Simulation summary

At the HSE level, gold (Au) [Im$\bar{3}$m] shows a mean atomic volume of 17.6 Å³ per atom. In experiments on Au (Fm-3m), the volume is 16.96 Å³/atom (diffraction).
According to r²SCAN, CaLiGa$_3$ [I$\bar{4}$m2] has a mean atomic volume of 19.4 Å³ per atom.
According to r²SCAN, Ni$_6$SnSb [P$\bar{6}$m2] (1/1 superlattice) has a mean atomic volume of 12.6 Å³ per atom.
At the HSE level, ordered NdCd$_{0.5}$Hg$_{0.5}$ [P4/mmm] (1/1 superlattice) (remark: doubtful: the cells may be in different spin or electronic states, so their differences needn't come from the stated change) shows a mean atomic volume of 28.2 Å³ per atom.
According to OFR2, Ag$_2$AlGaO$_4$ [P$\bar{6}$m2] (2/2 superlattice) has a mean atomic volume of 11.4 Å³ per atom.
At the MACE-MPA-0 (machine-learned potential) level, sodium iron trifluoride (NaFeF$_3$) [Cmcm] (remark: doubtful: it relaxed to a cell whose proportions differ from the given one's by over 8%) shows a mean atomic volume of 12.8 Å³ per atom. When it is measured, the volume is 11.95 Å³/atom (300 K, diffraction).
At the HSE level, Sr$_4$AgAuO$_4$F$_2$ [C2/m] shows a mean atomic volume of 19.4 Å³ per atom.
At the GGA-PBEsol level, TaMoMnGe [F$\bar{4}$3m] shows a mean atomic volume of 14.4 Å³ per atom.
At the GGA-PBEsol level, W$_4$Co [I4/m] shows a mean atomic volume of 14.8 Å³ per atom.
According to optPBE-vdW, ScInTe$_2$ [P$\bar{6}$m2] (2/2 superlattice) has a mean atomic volume of 32.7 Å³ per atom.
According to rev-vdW-DF2, HfZrTi2Te8 [P2/m] (2 + 2 superlattice) has a mean atomic volume of 28.1 Å³ per atom.
At the HSE06+D3 level, InSH [Pm] shows a mean atomic volume of 22.6 Å³ per atom.
At the GGA-PBEsol level, MnAlB [C2/m] shows a mean atomic volume of 10.2 Å³ per atom.
At the PET-OMat-S (machine-learned potential) level, TaWRu$_4$In$_2$ [R$\bar{3}$m] (1/1 superlattice) shows a mean atomic volume of 16.0 Å³ per atom.
According to PET-OMat-S (machine-learned potential), ordered ZnSe$_{0.5}$S$_{0.5}$ [P$\bar{4}$m2] (1/1 superlattice) has a mean atomic volume of 21.9 Å³ per atom.
At the MACE-MPA-0 (machine-learned potential) level, Sr2H2O2ClBr [P3m1] shows a mean atomic volume of 20.1 Å³ per atom.